Calculated properties

Q: What does DFT (PBE) give for an isolated sheet of SnBa3O4?
A: The mean distance to the nearest neighbour is 2.367 Å, the height between the outermost atoms is 2.886 Å, the lattice constant a is 5.264 Å, the lattice constant b is 5.501 Å and the mean distance from the Ba site to its 5 nearest neighbours is 2.690 Å.

Q: What does DFT (PBE) give for orthorhombic WTiO5 (Pmm2, No. 25) (on the lattice of SnWO5)?
A: The mean electron effective mass is 0.57 electron masses.

Task: estimate the CHGNet 0.3.0 (machine-learned potential) result for CuAu-ordered GaInSb2 (+3.6% shear strain between [110] and [001]) (remark: without LO-TO splitting).
Answer: highest zone-center phonon frequency 131 cm⁻¹

Task: estimate the DFT (PBEsol) result for monoclinic Mo2Ti5C3N4 (Cm, No. 8) (-1.5% biaxial strain in the (001) plane).
Answer: volume 9.5 Å³ per atom

Task: estimate the optB88-vdW result for cubic BiAlNb6 (Pm-3, No. 200) (remark: doubtful: it includes the strain energy of another functional's geometry).
Answer: formation energy 0.03 eV per atom

Q: What does DFT (PBE) give for monoclinic AuNaBr3 (C2/m, No. 12) (+2.25% shear strain between [001] and [010])?
A: The computed smallest direct gap is 0.347 eV.

Q: What does DFT (PBE) give for trigonal CrAuSe2 (P-3m1, No. 164)?
A: The lattice constant a is 3.919 Å, the lattice constant c is 6.003 Å, the density is 8.464 g/cm³ and the mean distance to the nearest neighbour is 2.663 Å.

Q: What does DFT (PBE) give for monoclinic ZrCu (Cm, No. 8) (-3% biaxial strain in the (010) plane)?
A: The density of states within about 0.2 eV of the Fermi level is 1.073 states/eV per atom, the energy relative to the unstrained cell is 17.96 meV/atom and the mean in-plane stress, positive in tension is -5.628 GPa.

Task: estimate the MACE-MPA-0+D3(BJ) (machine-learned potential) result for tetragonal ZrAl2BaO6 (P4/mmm, No. 123) (remark: without LO-TO splitting).
Answer: highest zone-center phonon frequency 851 cm⁻¹

Q: What does B3LYP give for trigonal Al5InN6 (P3m1, No. 156) (on the lattice of InGa5N6)?
A: The computed band gap is 2.87 eV.

Task: estimate the SCAN result for trigonal In4NSb3 (P3m1, No. 156).
Answer: density of states within about 0.2 eV of the Fermi level 0.194 states/eV per atom

Q: What does r2SCAN meta-GGA give for monoclinic Mo3Nb2Hf3N8 (Pm, No. 6)?
A: The density of states within about 0.4 eV of the Fermi level is 0.372 states/eV per atom.

Task: estimate the rev-vdW-DF2 result for monoclinic SnGe3S2Se2 (Pm, No. 6) (+2.4% uniaxial strain along [010], other dimensions held).
Answer: mean distance to the nearest neighbour 2.517 Å, shortest distance from Ge to its first shell of neighbours 2.403 Å and longest distance from Ge to its first shell of neighbours 2.633 Å

Task: estimate the r2SCAN meta-GGA result for tetragonal TlAg2Li (I4/mmm, No. 139) (on the lattice of LiPd2Tl).
Answer: computed band gap 0.00 eV

Q: What does r2SCAN meta-GGA give for rhombohedral InYN2 (R-3m, No. 166) (remark: doubtful: it includes the strain energy of another functional's geometry)?
A: The formation energy is -0.96 eV per atom.

Task: estimate the PBE+D3 result for SiO2 (P212121).
Answer: volume 12.8 Å³ per atom
In experiments on it, the volume is 15.57 Å³/atom (diffraction).